Computed values

DFT (r2SCAN) run on Al2BaSi2 (space group I4/mmm) finished: volume = 23.0 Å³ per atom; vs measured: Al2BaSi2 (Pnma): volume 23.17 Å³/atom (90 K, diffraction)
r2SCAN+rVV10 run on TlInTe (space group R-3m) finished: volume = 32.2 Å³ per atom
r2SCAN+rVV10 run on Ba2BiKO (space group P4/mmm) finished: volume = 30.9 Å³ per atom
DFT (r2SCAN) run on Au2InLi (space group Fm-3m) finished: volume = 17.6 Å³ per atom
DFT (PBEsol) run on Ga2Li (space group Imma) finished: volume = 16.8 Å³ per atom
DFT (r2SCAN) run on B2NbScSn (space group P3m1) finished: volume = 14.1 Å³ per atom
r2SCAN+rVV10 run on infinite-layer CaCuO2 finished: volume = 11.5 Å³ per atom
DFT (r2SCAN) run on B4IrRu (space group Pmm2) finished: volume = 9.2 Å³ per atom